First-principles data

formula & symmetry & case & method & remark & ionization energy [eV] & experiment \\
\hline
CsHF$_{2}$ & - & (100) film, ~9 Å thick, indexed on the ordered crystal's axes, outermost F replaced by Cl & GGA-PBEsol & - & 6.92 & - \\
Pt$_{2}$SSe$_{3}$ & - & sheet & DFT-LDA & doubtful & 6.17 & - \\
gamma-GaSe & R3m & sheet, 2 layers & PBEsol+D3(BJ) & - & 5.40 & GaSe (P-6m2): ionisation energy 5.4 eV (ultraviolet photoemission in ultrahigh vacuum) \\
TiO$_{2}$(0 0 1) slab & Pnma & 13.5 Å slab & SCAN & - & 6.91 & TiO2 (P42/mnm): ionisation energy 7.36 eV (single crystal, (001) face, photoelectron spectroscopy) \\
RbO$_{3}$Cl(11$\bar{2}$0) slab & R3m & 6.1 Å slab & HSE06@PBE & - & 7.62 & - \\
Al$_{2}$GaIn$_{2}$Sb$_{5}$(1 0 0) slab & Imm2 & 9.1 Å slab & DFT-LDA & - & 4.88 & - \\
Al$_{5}$PAs$_{3}$Sb(11$\bar{2}$0) slab & R3m & 6.0 Å slab & DFT-LDA & - & 5.33 & - \\
Pb2SnS3 & P21/m & (010) surface, 8.4 Å film & TPSS & - & 4.62 & - \\
CuAgBr$_{2}$(11$\bar{2}$0) slab & P3m1 & 4.2 Å slab & GGA-PBE & - & 5.05 & - \\
NaLaO2 & I41/amd & (110) surface, 10.2 Å film & LAK & - & 3.75 & - \\
zinc-blende GaAs(1 1 0) slab & F$\bar{4}$3m & 12.1 Å slab & PBEsol+D3(BJ) & - & 4.87 & ionisation energy 5.56 eV ((110) face) \\
InLiSe$_{2}$(0 1 0) slab & Pna2$_{1}$ & 8.6 Å slab & PBE+D3 & - & 6.02 & - \\